crystal & symmetry & method & result & expt. \\
\hline
CsSmPb & No. 129 & r²SCAN & density 5.80 g/cc; energy above the convex hull of competing phases 68 meV/atom & - \\
Cs₂TlBiF₆ & No. 225 & HSE & calculated minimum direct band gap 3.76 eV & - \\
KNiCrF6 & F-43m & r2SCAN+U & magnetization M 0.56 μB per atom & - \\
Pb₂FeNbO₆ & No. 38 & r2SCAN+U & calculated band gap E_g 2.37 eV & PbFe0.5Nb0.5O3 (perovskite, Cm): band gap 2.67 eV (ceramic) \\
NaV₂O₄ & No. 15 & r2SCAN+U & calculated minimum direct band gap 0.49 eV & - \\
NaFeGeO4 & Pc & r2SCAN+U & magnetization M 0.00 μB per atom & - \\
AgCoF3 & P21/m & HSE & HSE06 band gap 2.94 eV & - \\
YPd2Ga2 & I4/mmm & r²SCAN & magnetization M 0.00 μB per atom & - \\
SmScSb & I4/mmm & the free ion's multiplets & effective magnetic moment of the free f ion at 300 K 1.6 μ_B & - \\
MgCr₃HfN₅ & No. 11 & r²SCAN & density 7.35 g/cc; energy above the convex hull of competing phases 9 meV/atom; cohesive energy per atom 5.43 eV atom⁻¹ & - \\
TiTaO₄ & No. 65 & r2SCAN+rVV10 & maximum atomic magnetic moment μ_max 0.47 μ_B; μ_0M 0.15 T; absolute spin polarisation at the Fermi level 74 %; min(E_non-FM) − E_FM 22 meV per magnetic atom & - \\
InAlSe3 & R3m & DD-RSH-CAM with spin-orbit coupling & calculated difference between the lowest direct and fundamental band gaps (E_dir − E_g) in DD-RSH-CAM 0.02 eV & - \\